crystal; symmetry; system; theory; result; experimental value
FeAlF5; Immm; -; r2SCAN+U; volume per atom 11.8 Å^3/atom; volume 11.71 Å³/atom (diffraction)
W3CP; Cmcm; -; r2SCAN; volume per atom 12.8 Å^3/atom; -
ThFe4As12; Im-3; -; r2SCAN; "shear modulus G 107.7 GPa; tensile modulus 254 GPa"; -
NaFe4Sb12; Im-3; -; PBE; "maximum local moment m_max 0.83 Bohr magnetons; μ0M 0.09 T; absolute value of the spin polarization at EF 99 %; energetic preference for ferromagnetism over the lowest-lying alternative ordering 18 meV per magnetic atom"; ordered moment 0.25 μB (for Fe)
Ni4O5; Cmcm; -; r2SCAN; net spin moment 0.01 Bohr magnetons per atom; -
Sr3CrO5; I4/mcm; -; PBE; volume per atom 15.2 Å^3/atom; -
Li2BeF4; I-42m; -; HSEsol; computed electronic band gap 10.24 eV; -
KGdZr4S6; P-3m1; -; r2SCAN; bulk modulus 90 GPa; -
ZrTi2N4; Pnma; -; r2SCAN; enthalpy of formation -1.59 eV per atom; -
I6BrCl; P1; -; HSE06+D3; volume per atom 38.5 Å^3/atom; -
1212-type TlBa2YCu2O7; -; -; r2SCAN; net spin moment 0.00 Bohr magnetons per atom; -
LaIr3Be2; P6/mmm; -; r2SCAN; computed electronic band gap 0.00 eV; -
ThMnCuGe2; I-4m2; -; r2SCAN; enthalpy of formation -0.52 eV per atom; -
CoPd3Pt2; P-62m; -; r2SCAN; "maximum local moment m_max 2.39 Bohr magnetons; μ0M 0.56 T; absolute value of the spin polarization at EF 70 %; energetic preference for ferromagnetism over the lowest-lying alternative ordering 97 meV per magnetic atom"; -
Zr6CoAs2; P-62m; -; r2SCAN; net spin moment 0.00 Bohr magnetons per atom; -
LiFeCl3; Amm2; transition: Curie; r2SCAN linear response; "Curie-Weiss temperature from linear response -52 K; energy width of the spin-wave dispersion from a linear-response (LR) calculation 21 meV; spin-wave stiffness D from linear response 45 meV Å²"; -
FeBr2F; C2/c; -; r2SCAN+U+rVV10; enthalpy of formation -1.21 eV per atom; -
CH5PO; P2_1/m; -; r2SCAN+D4; enthalpy of formation -0.48 eV per atom; -
VFe2Be; Fm-3m; -; r2SCAN; net spin moment 0.24 Bohr magnetons per atom; -
MnCr3V3O7(OH)7; P1; -; r2SCAN+U+rVV10; volume per atom 9.0 Å^3/atom; -
Sc3Ni3As2S; P-62m; -; PBE; "mass density 6.05 g cm⁻³; ΔE vs. competing phases 117 meV atom⁻¹; atomization energy per atom 4.94 eV per atom; density of states at the Fermi level 0.47 per eV per atom"; -
HBO2; Cc; -; r2SCAN0; enthalpy of formation -2.00 eV per atom; HBO2 (phase not stated): formation enthalpy -794.25 kJ/mol (298.15 K)
Mn2O3; C2/c; -; r2SCAN; enthalpy of formation -2.05 eV per atom; Mn2O3 (phase not stated): formation enthalpy -959.8 kJ/mol (298 K)
LuBrF2; Cmcm; -; HSE06+D3; computed electronic band gap 5.59 eV; -
AgAuF4; C2/m; -; r2SCAN; volume per atom 16.2 Å^3/atom; AgAuF4 (I4/mcm): volume 15.12 Å³/atom (diffraction)
Sr3PCl3; Pm-3m; start: r²SCAN; G₀W₀@r2SCAN; "minimum direct band gap Eg (G0W0 on r2SCAN) 3.44 eV; offset of the smallest direct gap above the band gap in G0W0 starting from r2SCAN 0.00 eV"; -
Gd2CoGa8; P4/mmm; -; r2SCAN; bulk modulus 84 GPa; -
Bi2FeAlO6; Pc; -; r2SCAN+U; computed electronic band gap 2.65 eV; -
LuAlO3; C2/c; -; HSE06; volume per atom 12.3 Å^3/atom; -
CdF2; I4_1/amd; -; r2SCAN+D4; net spin moment 0.00 Bohr magnetons per atom; -
RbOH·H2O; Cmc2_1; -; r2SCAN; bulk modulus 25 GPa; -
TiNbAs; Pnma; -; r2SCAN; enthalpy of formation -0.81 eV per atom; -